{"compound": "Ba₂CeMoS₆", "space_group": "P4/mmm, no. 123", "method": "PBEsol", "average volume per atom [A^3/atom]": 25.1}
{"compound": "rocksalt GeS", "space_group": "Fm3̄m, no. 225", "method": "PBEsol", "average volume per atom [A^3/atom]": 19.5, "experiment": "GeS (Pnma): volume = 20.48 Å³/atom (diffraction)"}
{"compound": "trigonal Te", "space_group": "P3121", "system": "+1% biaxial strain in the (10-10) plane", "method": "PBEsol+D3", "average volume per atom [A^3/atom]": 31.9, "experiment": "unstrained Te (P3221): volume = 33.77 Å³/atom (diffraction)"}
{"compound": "GeBi₂Sb₂Se₇", "space_group": "P3m1, no. 156", "method": "LDA", "average volume per atom [A^3/atom]": 25.5}
{"compound": "TiWCP", "space_group": "P6̄m2, no. 187", "method": "PBEsol", "average volume per atom [A^3/atom]": 12.3}
{"compound": "Sr3Sn2O7", "space_group": "I4/mmm", "method": "rigid-ion Morse (force field)", "average volume per atom [A^3/atom]": 14.4, "experiment": "Sr3Sn2O7 (Cmcm): volume = 14.12 Å³/atom (diffraction)"}
{"compound": "Zn₂PCl", "space_group": "P3m1, no. 156", "system": "+2% biaxial strain in the (0001) plane", "method": "SevenNet-l3i5+D3(BJ) (machine-learned potential)", "average volume per atom [A^3/atom]": 23.0}
{"compound": "Nb3AsP2", "space_group": "Cm", "system": "Cm order with 42% unlike pairs", "method": "PBEsol", "average volume per atom [A^3/atom]": 16.1}
{"compound": "spinel CdIn₂O₄", "space_group": "Fd3̄m, no. 227", "system": "-3% biaxial strain in the (110) plane", "method": "PBEsol", "average volume per atom [A^3/atom]": 13.5, "experiment": "unstrained CdIn2O4 (Fd-3m): volume = 13.75 Å³/atom (diffraction)"}
{"compound": "ordered In₀.₅Ga₀.₅As₀.₅Sb₀.₅", "space_group": "Pmm2, no. 25", "system": "+3% biaxial strain in the (001) plane", "method": "PBEsol", "average volume per atom [A^3/atom]": 29.2}
{"compound": "ordered Al₀.₅In₁.₅NAs", "space_group": "Pm, no. 6", "system": "-1.5% uniaxial strain along [100]", "method": "PBE+D3(BJ)", "average volume per atom [A^3/atom]": 19.1}
{"compound": "ordered Mg₀.₂₅Cd₀.₂₅Zn₀.₅S", "space_group": "P3m1, no. 156", "system": "-2% uniaxial strain along [0001]", "method": "PBE", "average volume per atom [A^3/atom]": 22.1}
{"compound": "PtPd3SiGe3", "space_group": "Pm", "method": "MACE-MPA-0 (machine-learned potential)", "average volume per atom [A^3/atom]": 16.1}
{"compound": "Ba₃HfTi₂O₉", "space_group": "Pmm2, no. 25", "method": "r²SCAN", "average volume per atom [A^3/atom]": 13.5}
{"compound": "nickeline (NiAs)", "space_group": "P6₃/mmc, no. 194", "system": "-3% biaxial strain in the (0001) plane", "method": "PBE", "average volume per atom [A^3/atom]": 14.1, "experiment": "unstrained NiAs (P63/mmc): volume = 14.07 Å³/atom (diffraction)"}
{"compound": "ordered LiI₀.₇₅Cl₀.₂₅", "space_group": "Pm3̄m, no. 221", "method": "LDA", "average volume per atom [A^3/atom]": 22.7}
{"compound": "TiPdSi₂", "space_group": "Pmn2₁, no. 31", "method": "PBEsol", "average volume per atom [A^3/atom]": 14.1}
{"compound": "WC-type NbN", "system": "at 8 GPa", "method": "PBEsol", "average volume per atom [A^3/atom]": 10.4, "experiment": "NbN (P-6m2) at ambient pressure: volume = 10.44 Å³/atom (diffraction)"}
{"compound": "Pb₄SnSe₃Te₂", "space_group": "Cm, no. 8", "method": "GFN1-xTB (tight binding)", "average volume per atom [A^3/atom]": 26.8}
{"compound": "IrNi₃", "space_group": "Pmm2, no. 25", "method": "PBEsol", "average volume per atom [A^3/atom]": 11.5}
{"compound": "half-Heusler YPdBi", "space_group": "F4̄3m, no. 216", "method": "SevenNet-0 (machine-learned potential)", "average volume per atom [A^3/atom]": 25.5}
{"compound": "Ge5Si7", "space_group": "Cm", "method": "r²SCAN", "average volume per atom [A^3/atom]": 21.2}
{"compound": "CoNi3Si8", "space_group": "Cmmm", "system": "+0.5% biaxial strain in the (001) plane", "method": "WC", "average volume per atom [A^3/atom]": 13.0}
{"compound": "CuAl5", "space_group": "P-3m1", "method": "PBEsol", "average volume per atom [A^3/atom]": 15.3}
{"compound": "cubic perovskite LiWO₃", "space_group": "Pm3̄m, no. 221", "method": "optB86b-vdW", "average volume per atom [A^3/atom]": 11.7}
{"compound": "PbZn₃Se₂Te₂", "space_group": "Cm, no. 8", "method": "PBEsol", "average volume per atom [A^3/atom]": 27.6}
{"compound": "ordered Zr₀.₅Hf₀.₅O₂", "space_group": "I4̄m2, no. 119", "method": "PBEsol", "average volume per atom [A^3/atom]": 14.1}
{"compound": "NiPd", "space_group": "R-3m", "method": "PBE", "average volume per atom [A^3/atom]": 13.3}
{"compound": "BeZn₃Te₄", "space_group": "Pm, no. 6", "method": "PBE", "average volume per atom [A^3/atom]": 27.6}
{"compound": "LuYO₃", "space_group": "P6₃/mmc, no. 194", "method": "PBE", "average volume per atom [A^3/atom]": 15.2}
{"compound": "NiIn2", "space_group": "Fm-3m", "method": "PBEsol", "average volume per atom [A^3/atom]": 19.2}
{"compound": "SnSi₅C₆", "space_group": "P3m1, no. 156", "system": "-3% uniaxial strain along [0001]", "method": "PBEsol", "average volume per atom [A^3/atom]": 11.0}